ZnS in F-43m (on the lattice of ZnSe) was studied in PBEsol+D3, where its calculated VBM–CBM gap equals 1.58 eV. Experimentally, unstrained ZnS (β, F-43m) has a band gap of 3.6 eV (0 K).
Fe6CoNi5 in No. 123 was studied in MACE-MPA-0 (machine-learned potential), where its lowest zone-centre optic mode frequency (negative when imaginary) equals 97.71 cm⁻¹.
breithauptite (nickel antimonide) (uniaxial [0001] strain of +2%, laterally clamped) was studied in MACE-MPA-0 (machine-learned potential), where its strain energy per atom equals 3.703 meV per atom and its uniaxial tensile stress (negative in compression) equals 3.242 GPa.
Ta2NbN3 in No. 174 was studied in revPBE (remark: doubtful), where its DOS within ~0.2 eV of E_F equals 0.111 states/eV per atom.
PtTl4 in No. 229 (at a pressure of 2 GPa) was studied in PBEsol, where its lattice parameter along the a axis equals 6.462 Å, its crystal density equals 12.46 g cm⁻³ and its average nearest-neighbor distance equals 2.798 Å.
Cd2GeSiN4 in No. 4 was studied in PBEsol, where its crystal density equals 6.364 g cm⁻³, its average nearest-neighbor distance equals 1.898 Å, its lattice parameter along the a axis equals 5.505 Å, its unit cell dimension b equals 5.337 Å, its cell length c equals 6.778 Å and its angle β between the conventional lattice vectors a and c equals 90.36 degrees.
KCo2As2 in No. 139 was studied in AM05, where its DOS within ~0.2 eV of E_F equals 0.507 states/eV per atom.
YScIn2N4 in No. 69 was studied in PBE, where its ΔE_f equals -0.72 eV atom⁻¹.
Ni3Fe in No. 139 was studied in PBE, where its DOS within ~0.2 eV of E_F equals 1.016 states/eV per atom, its Fermi-surface average of v_F equals 2.367 10⁵ m/s, its spin polarization ratio near the Fermi energy equals -68.51 % and its maximum atom-resolved spin moment equals 2.826 Bohr magnetons. In experiments on Ni3Fe (Pm-3m), the ordered moment is 2.97 μB (for Fe, neutron diffraction).
Within LDA, stannous oxide (SnO) in No. 12 is found to have a calculated VBM–CBM gap of 0.00 eV. Measurements on SnO (P4/nmm) find a band gap of 0.7 eV (indirect, optical absorption).
InGaSe2 in No. 187 was studied in LDA, where its volume equals 25.3 Å3/atom.
Within r2SCAN, a sheet of AlIn4GaTe3Se3 (-1.5% biaxial strain in its plane) is found to have an average nearest-neighbor distance of 2.577 Å, a separation of the outermost nuclei along the surface normal of 5.548 Å, a shortest Ga–neighbor distance in the first coordination shell of 2.504 Å and a longest Ga bond length in the first coordination shell of 2.704 Å.